With PBEsol, we obtain for NbRuRhGa (space group #216) an average volume per atom of 15 Å³/atom.
Calculations on ordered Cd₀.₇₅Hg₀.₂₅O (space group #221) with r²SCAN+SOC yield an average volume per atom of 13 Å³/atom.
Calculations on PdAg (space group #59) with PET-OMat-S (machine-learned potential) yield an average volume per atom of 16 Å³/atom.
With PBEsol, we obtain for ordered BeSnP₀.₅As₁.₅ (space group #5) (biaxially strained by +1.5% in the (001) plane) an average volume per atom of 22 Å³/atom.
Calculations on Al₄Se₃S₂ (space group #12) with PET-MAD-S 1.6 (machine-learned potential) yield an average volume per atom of 19 Å³/atom.
With r2SCAN, we obtain for KLiCdS₂ (space group #156) an average volume per atom of 23 Å³/atom.
Calculations on ZnAlPSe (space group #160) (biaxially strained by +1.6% in the (0001) plane) with PET-OMAD-S (machine-learned potential) yield an average volume per atom of 22 Å³/atom.
With PBEsol, we obtain for Pb2ZnSSe2 (space group Imm2) an average volume per atom of 26 Å³/atom.
Calculations on BeZn₃Te₄ (space group #215) with HSE06 yield an average volume per atom of 27 Å³/atom.
Calculations on Cd₃Hg₃S₄Se₂ (space group #156) with PBEsol yield an average volume per atom of 26 Å³/atom.
Calculations on Al₅P₂As₂Bi (space group #160) (biaxially strained by -0.5% in the (0001) plane) with r2SCAN yield an average volume per atom of 23 Å³/atom.
With r2SCAN, we obtain for Hg₂ZnSe₃ (space group #8) an average volume per atom of 27 Å³/atom.
With HSE06, we obtain for ZrTe (space group #129) an average volume per atom of 25 Å³/atom. As measured, ZrTe (P-6m2) has a volume of 23.68 Å³/atom (diffraction).
With PET-OMat-S (machine-learned potential), we obtain for SnSi₂ (space group #119) (biaxially strained by -2% in the (001) plane) an average volume per atom of 25 Å³/atom.
Calculations on TaWV₂S₈ (space group #25) (biaxially strained by +1.6% in the (010) plane) with rVV10 yield an average volume per atom of 19 Å³/atom.
With r2SCAN, we obtain for Ba₂BiNbO₆ (space group #148) an average volume per atom of 16 Å³/atom.
Calculations on RhIn (space group P213) with PET-OMat-S (machine-learned potential) yield an average volume per atom of 18 Å³/atom. In the lab, RhIn (Pm-3m) shows a volume of 16.32 Å³/atom (diffraction).
Calculations on La2NiCu (space group Amm2) with SCAN+rVV10 yield an average volume per atom of 23 Å³/atom.
With PBEsol, we obtain for Sc₆Al₂O (space group #225) an average volume per atom of 19 Å³/atom.
Calculations on CsAlMo₂O₈ (space group #164) with r2SCAN yield an average volume per atom of 18 Å³/atom. Measurements on it find a volume of 17.87 Å³/atom (diffraction).
Calculations on BeHF (space group #24) (biaxially strained by -2% in the (100) plane) with PET-MAD-S 1.6 (machine-learned potential) yield an average volume per atom of 10 Å³/atom.
Calculations on Ag₂Al (space group #189) with HISS yield an average volume per atom of 17 Å³/atom.
Calculations on AlB2-type MnB₂ (space group #191) (uniaxial strain ε = +1.5% along [1-100]) with HSE06 yield an average volume per atom of 8 Å³/atom. As measured, unstrained MnB2 (P6/mmm) has a volume of 7.93 Å³/atom (diffraction).
With LDA, we obtain for kesterite Cu₂ZnSnSe₄ (space group #82) an average volume per atom of 22 Å³/atom. Measurements on Cu2ZnSnSe4 (I-42m) find a volume of 22.93 Å³/atom (diffraction).